Computed values

Task: estimate the DFT-r2SCAN result for As2Mg (I4_122, #98).
Answer: atomic volume 24.2 Å3/atom

Task: estimate the DFT-r2SCAN result for CaHf4O12Sr3 (Pm, #6).
Answer: atomic volume 13.4 Å3/atom

Task: estimate the DFT-r2SCAN result for C3Hf2Zr2 (P4/mmm, #123).
Answer: atomic volume 14.4 Å3/atom

Q: What does DFT-r2SCAN give for CaP2Zn2 (P-3m1, #164)?
A: The atomic volume is 18.9 Å3/atom.
Experiment gives CaP2Zn2 (P-3m1) a volume of 19.31 Å³/atom (diffraction).

Q: What does DFT (LDA) give for Ge4NdNi6 (P-6m2, #187)?
A: The atomic volume is 13.2 Å3/atom.

Task: estimate the DFT-r2SCAN result for AgInSe4Sn (I-4, #82).
Answer: atomic volume 28.7 Å3/atom

Task: estimate the r2SCAN+U result for Cs2O2 (Immm) (no spin).
Answer: atomic volume 26.3 Å3/atom
In experiments on Cs2O2 (Immm), the volume is 26.11 Å³/atom (diffraction).

Q: What does DFT-r2SCAN give for Ag2SSe3SiZn (Cm, #8)?
A: The atomic volume is 23.2 Å3/atom.

Q: What does DFT-r2SCAN give for Au2Pd8Y (C2/m, #12)?
A: The atomic volume is 16.2 Å3/atom.

Q: What does DFT-r2SCAN give for MgPdSn (F-43m, #216)?
A: The atomic volume is 20.8 Å3/atom.

Q: What does r2SCAN+rVV10 give for cesium tellurate (Pnma, #62)?
A: The atomic volume is 22.9 Å3/atom.

Q: What does DFT-r2SCAN give for cesium osmiamate (Pnma, #62)?
A: The atomic volume is 20.6 Å3/atom.
As measured, it has a volume of 20.53 Å³/atom (diffraction).

Task: estimate the r2SCAN+rVV10 result for gamma-Cu5Zn8.
Answer: atomic volume 12.7 Å3/atom
When it is measured, the volume is 13.46 Å³/atom (diffraction).

Task: estimate the r2SCAN+rVV10 result for Cl3La4S2 (P-3m1, #164).
Answer: atomic volume 26.6 Å3/atom

Q: What does r2SCAN+U+rVV10 give for CrO7P2 (P2_1, #4)?
A: The atomic volume is 12.1 Å3/atom.

Task: estimate the r2SCAN+rVV10 result for Ca3Hg2 (P4/mbm, #127).
Answer: atomic volume 29.6 Å3/atom

Q: What does DFT-r2SCAN give for AgBaPb4 (Cmcm, #63)?
A: The atomic volume is 30.9 Å3/atom.

Q: What does DFT-r2SCAN give for Pt3Pu2 (Fdd2, #43)?
A: The atomic volume is 20.8 Å3/atom.

Task: estimate the r2SCAN+rVV10 result for Li2PdSb (F-43m).
Answer: atomic volume 15.8 Å3/atom

Q: What does DFT-r2SCAN give for Zr3AlN (Cmcm)?
A: The atomic volume is 17.5 Å3/atom.

Q: What does DFT-r2SCAN give for HfTaSi (I4/mmm)?
A: The atomic volume is 17.7 Å3/atom.

Q: What does DFT-r2SCAN give for ThPdAl (P-62m)?
A: The atomic volume is 21.4 Å3/atom.

Task: estimate the r2SCAN+D4 result for Sb(TeO3)Cl (Pnma).
Answer: atomic volume 18.3 Å3/atom

Q: What does DFT-r2SCAN give for LiEu3O4 (Pnma)?
A: The atomic volume is 14.2 Å3/atom.
When LiEu3O4 (Pnma) is measured, the volume is 14.51 Å³/atom (diffraction).